| compound | symmetry | case | theory | result | observed |
|---|---|---|---|---|---|
| Rh3Sb | Pm-3m, cubic | -1.2% biaxial strain parallel to (001) | r²SCAN | density 11.96 g/cm³; mean distance to the nearest neighbour 2.743 Å; shortest distance from Sb to its first shell of neighbours 2.743 Å; longest distance from Sb to its first shell of neighbours 2.776 Å; strain normal to the (001) plane 1.160 % | - |
| V2GeO | R3m | - | r²SCAN | density 6.979 g/cm³; mean distance to the nearest neighbour 2.237 Å; lattice constant a 2.719 Å; lattice constant c 21.23 Å; mean distance from the V site to its 3 nearest neighbours 2.099 Å | - |
| Cd3ZnO4 | Cmmm | - | r²SCAN | density 7.822 g/cm³; lattice constant a 6.551 Å; lattice constant b 9.201 Å; lattice constant c 3.287 Å; mean distance from the Cd site to its 6 nearest neighbours 2.347 Å | - |
| HfZn3 | P6_3/mmc, hexagonal | - | r²SCAN | density 9.942 g/cm³; mean distance to the nearest neighbour 2.703 Å; lattice constant a 5.785 Å; lattice constant c 4.317 Å; mean distance from the Hf site to its 12 nearest neighbours 2.839 Å | - |
| CoCu | Pm-3m, cubic | - | r²SCAN | density 9.125 g/cm³; mean distance to the nearest neighbour 2.437 Å; lattice constant a 2.814 Å; mean distance from the Cu site to its 8 nearest neighbours 2.437 Å | - |
| MgCrO4 | Cmcm | - | r²SCAN | density 3.219 g/cm³; mean distance to the nearest neighbour 1.720 Å; lattice constant a 5.498 Å; lattice constant b 8.318 Å; lattice constant c 6.330 Å; mean distance from the Cr site to its 4 nearest neighbours 1.657 Å | a = 5.497, b = 8.368, c = 6.147 Å (diffraction, on the paper's own axes) |
| ordered Zn0.4Cd0.6S0.6Se0.4 | R3m, rhombohedral | - | r²SCAN | density 4.943 g/cm³; mean distance to the nearest neighbour 2.475 Å; lattice constant a 4.067 Å; lattice constant c 50.82 Å; mean distance from the Zn site to its 4 nearest neighbours 2.426 Å | - |
| ordered PbS0.75Se0.25 | R3m, rhombohedral | - | r²SCAN | density 7.009 g/cm³; mean distance to the nearest neighbour 2.736 Å; lattice constant a 5.078 Å; lattice constant c 31.95 Å; mean distance from the Pb site to its 4 nearest neighbours 2.884 Å | - |
| HfCu4Au | F-43m | - | r²SCAN | density 12.79 g/cm³; mean distance to the nearest neighbour 2.573 Å; lattice constant a 6.889 Å; mean distance from the Cu site to its 6 nearest neighbours 2.436 Å | - |
| Ga2Te5 | Cmc21 | - | r²SCAN+D3(BJ) | density 5.689 g/cm³; mean distance to the nearest neighbour 2.664 Å; lattice constant a 4.167 Å; lattice constant b 16.09 Å; lattice constant c 13.54 Å; mean distance from Ga to its 4 nearest neighbours 2.655 Å | Ga2Te5 (tetragonal, I4/m): density = 5.85 g/cm³ (single crystal, directly measured density) |
| Na8OSe3 | Pm-3m, cubic | - | r²SCAN | density 2.673 g/cm³; mean distance to the nearest neighbour 2.672 Å; lattice constant a 6.474 Å; mean distance from Se to its 8 nearest neighbours 2.876 Å; mean distance from O to its 8 nearest neighbours 2.604 Å | - |
| ordered Y3HgAl0.5In1.5 | I4mm, tetragonal | - | r²SCAN | density 7.032 g/cm³; mean distance to the nearest neighbour 3.205 Å; lattice constant a 5.213 Å; lattice constant c 22.70 Å; mean distance from the Hg site to its 8 nearest neighbours 3.196 Å | - |